Simulation summary

Task: estimate the DFT (PBEsol) result for tetragonal Cu3Sn [I4/mmm].
Answer: density of states within about 0.4 eV of the Fermi energy 0.273 states/eV per atom

Task: estimate the DFT (PBEsol) result for trigonal MnCo2Fe3 [P-3m1].
Answer: net magnetic moment μ 2.1 Bohr magnetons per atom

Task: estimate the PET-MAD-S 1.6 (machine-learned potential) result for Hg substituting for Al (Hg_Al) (next to 9 Al and 3 Pt) in rhombohedral PtCu3Al3 [R3m] (1-in-12 replacement).
Answer: substitutional energy 1.5 eV

Task: estimate the DFT (r2SCAN) result for Nb substituting for Mo in Sn2Mo2S7Te [Cm] (1 in 6).
Answer: a-axis lattice constant 12.96 angstrom, unit-cell edge length b 6.991 angstrom, unit cell dimension c 7.541 angstrom, ⟨d_NN⟩ (dopant site, 7-fold coordination) 2.648 angstrom and relative variation of the volume per atom 0.877 %

Task: estimate the DFT (r2SCAN) result for Li substituting for Si (Li_Si) in wurtzite carborundum (1-in-36 replacement).
Answer: a-axis lattice constant 3.083 angstrom, unit cell dimension c 5.058 angstrom, ⟨d_NN⟩ (dopant site, 4-fold coordination) 2.093 angstrom and relative variation of the volume per atom 0.690 %

Task: estimate the hybrid DFT (HSE06) result for Pd substituting for Co (Pd_Co) (4-fold site) in orthorhombic Co5B2P [Fmmm] (1-in-20 replacement).
Answer: density of states within about 0.4 eV of the Fermi energy 0.180 states/eV per atom, near-E_F spin polarization 3.45 % and maximum atom-resolved spin moment 1.700 μ_B

Q: What does DFT (r2SCAN) give for the (010) face of orthorhombic Au2GaSn2 [Cmc21] (film thickness 13.0 Å)?
A: The surface energy γ is 0.6 J/m².

Q: What does r2SCAN+D3(BJ) give for neutral Mo on the W site (Mo_W) in trigonal WMoAs2Br2 [P3m1] (supercell of 24 atoms)?
A: The mean radial displacement of the defect's first coordination shell (positive outward) is 0.000 angstrom and the largest atomic shift in the host crystal is 0.015 angstrom.

Q: What does r2SCAN0 give for tetragonal silver indium disulfide?
A: The theoretical largest gap near E_F is 2.543 eV and the theoretical HOMO-LUMO gap is 2.543 eV.
As measured, it has a band gap of 1.9 eV (chalcopyrite).

Task: estimate the DFT-LDA result for the (101) face of tetragonal Ni2TlSe2 [I4/mmm] (film thickness 7.3 Å).
Answer: theoretical energy band gap 0.0 eV
Experimentally, bulk Ni2TlSe2 (I4/mmm) has a band gap of 0 eV (metallic, no gap).

Q: What does DFT (PBEsol) give for the neutral Se vacancy (V_Se) (site 1 of 8) in trigonal Cd5Zn3Se8 [P3m1] (48 atoms per supercell, pure elements as reference)?
A: The formation energy E_f is 2.5 eV.

Q: What does r2SCAN+rVV10 give for the neutral Ru vacancy (Vac_Ru) in cubic MgVRuCo [F-43m] (supercell of 32 atoms) (remark: doubtful: the average over energy may be far from the value at the Fermi level itself, and can even change the other way)?
A: The density of states within about 0.4 eV of the Fermi energy is 0.442 states/eV per atom.

Task: estimate the HSE12 result for the (100) face of tetragonal CaRuP [P4/nmm] (film thickness 12.1 Å).
Answer: density of states within about 0.2 eV of the Fermi energy 0.337 states/eV per atom

Q: What does DFT (PBEsol) give for Mg3Zn3S4Se2 [P3m1]?
A: The formation enthalpy is -1.0 eV per atom.

Task: estimate the hybrid DFT (HSE06) result for Te substituting for Mg (Te_Mg) in karrooite (magnesium dititanate) [Cmcm] (1-in-6 replacement).
Answer: theoretical largest gap near E_F 2.658 eV, theoretical HOMO-LUMO gap 0.231 eV, net magnetic moment of the simulation cell (spin only) 2 μ_B and maximum atom-resolved spin moment 0.349 μ_B
In the lab, undoped MgTi2O5 (pseudobrookite, Cmcm) shows a band gap of 3.4 eV.

Q: What does vdW-DF-cx give for orthorhombic Ti3Mn5In [Imm2] (remark: doubtful: it includes the strain energy of another functional's geometry)?
A: The formation enthalpy is -0.1 eV per atom.